First-principles data

tetragonal Ti3HfCN3 in #123 by r2SCAN => heat of formation -1.70 eV/atom
hexagonal CdTe, +0.75% biaxial strain in the (11-20) plane by HSE06 => theoretical direct gap E_g,dir 1.483 eV [measured: CdTe (P63mc): band gap = 1.47 eV (film, UV-Vis absorption)]